How well do first-principles methods describe PrMg3 (Fm-3m)?

Density: measured: 3.485 g/cm³ (Fe3Al type, single crystal) | calculated: r²SCAN+rVV10 3.5 g/cm³; PBEsol 3.586 g/cm³; r²SCAN 3.46 g/cm³
Formation energy: measured: -46.7 kJ/mol, or -0.121 eV/atom (formation enthalpy) | calculated: r²SCAN+rVV10 -0.148 eV/atom; r²SCAN -0.15 eV/atom; MACE-MPA-0 (machine-learned potential) -0.12 eV/atom
Volume: measured: 25.48 Å³/atom (diffraction) | calculated: r²SCAN 25.57 Å³/atom; MACE-MPA-0 (machine-learned potential) 25.41 Å³/atom; PBEsol 24.75 Å³/atom; r²SCAN+rVV10 25.38 Å³/atom
Lattice constant a: measured: 7.415 Å (Fe3Al type (D0_3)); 7.388 Å (BiF3 type (D03)); 7.411 Å (BiF3 type); 7.42 Å | calculated: PBEsol 7.344 Å